Simulation summary

TiS2, sheet, on the lattice of TiSe2
functional: HSE06
ionization energy: 6.60 eV

trigonal Pb4Nb2O9 (space group P-3m1)
functional: r2SCAN
remark: doubtful: the result may have an error that comes from the set-up or the analysis
average electron effective mass: 0.54 m0

MgSnZn2O4 (space group P-42m), -0.8% uniaxial strain along [001]
functional: PBE
lattice constant a: 4.873 angstrom
lattice parameter c: 4.713 angstrom
theoretical density: 5.011 g/cm³
nearest-neighbor distance averaged over all atoms: 2.057 angstrom
shortest Mg nearest-neighbour distance: 2.022 angstrom
longest Mg bond length in the first coordination shell: 2.022 angstrom

orthorhombic LaSc6AlN8 (space group Pmm2)
functional: MACE-MPA-0 (machine-learned potential)
remark: without LO-TO splitting
highest-frequency Γ mode without LO–TO splitting: 630 cm^-1

cubic perovskite BaTiO3, -4.5% equibiaxial strain in (110)
functional: PBE
average electron effective mass: 0.52 m0
experiment: unstrained BaTiO3 (P4mm): electron mass 6.5 m_e

orthorhombic AuScSn2O6 (space group Pmm2), P = 10 GPa
functional: PBE
calculated minimum direct band gap: 0.771 eV

monoclinic Cd3ZnS4 (space group Cm), +2.4% uniaxial strain parallel to [100]
functional: optB88-vdW
calculated minimum direct band gap: 1.160 eV

Pb2MgS2Se (space group P-3m1)
functional: PET-OMat-S (machine-learned potential)
bulk elastic modulus: 54 GPa

HfTi3N4 (space group C2/m), +3% biaxial strain in the (001) plane
functional: r2SCAN
longest N bond length in the first coordination shell: 2.228 angstrom
perpendicular strain ε_⊥ along the (001) normal: -1.815 %

BaSO3 (space group P21/m), on the lattice of PbSO3
functional: LDA
calculated electronic band gap: 3.96 eV

monoclinic PbGeSiO6 (space group P2)
functional: PBE
E_form: -1.54 eV atom⁻¹

orthorhombic Ga4NPAs2 (space group Ama2)
functional: PBEsol
relative energy E_rel (reference: I-4 ordering): 3.132 meV atom⁻¹

orthorhombic Fe2Co3Ni3 (space group Pmmm), +3% equibiaxial strain in (001)
functional: MEAM (force field)
average volume per atom: 11.5 Å3/atom

Al2AsSb (space group P3m1)
functional: PBE+D3
frequency of the lowest Γ-point optical mode (negative values denote imaginary frequencies): 56.77 cm^-1

rhombohedral Ti5Nb2C3N4 (space group R3m), P = 8 GPa
functional: PBE
calculated electronic band gap: 0.00 eV

hexagonal LaCl3
functional: MACE-MPA-0 (machine-learned potential)
average volume per atom: 27.4 Å3/atom

trigonal Co2Au3In3 (space group P3m1), -1.5% uniaxial strain parallel to [0001]
functional: r2SCAN+rVV10
net spin moment: 0.41 μB/atom

rhombohedral ZrV6N7 (space group R-3)
functional: r2SCAN
average volume per atom: 9.2 Å3/atom

rock-salt TiN (space group Fm-3m), -1.5% uniaxial strain parallel to [001]
functional: GFN1-xTB (tight binding)
average volume per atom: 9.1 Å3/atom
experiment: unstrained TiN (Fm-3m): volume 9.51 Å³/atom (diffraction)

C (space group Fd-3m)
functional: optB86b-vdW
remark: without LO-TO splitting
highest-frequency Γ mode without LO–TO splitting: 1292 cm^-1
experiment: highest zone-centre phonon 1332 cm⁻¹ (diamond, single crystal, T2g, Raman)

wurtzite ZnS
functional: MACE-MPA-0 (machine-learned potential)
c44: 26.19 GPa
experiment: C44 28.6 GPa

trigonal HfSi2C3 (space group P3m1)
functional: SevenNet-0 (machine-learned potential)
VRH shear modulus G: 57.26 GPa
E_Hill: 156.5 GPa
c11: 320.1 GPa
c12: 140.4 GPa
c13: 118.5 GPa
c33: 369.4 GPa

tetragonal LaTaO4 (space group P-4m2)
functional: PBE
calculated minimum direct band gap: 2.736 eV

Cd4MnSe5 (space group R3m), at 2 GPa
functional: PBEsol
(V − V_0)/V_0: -3.449 %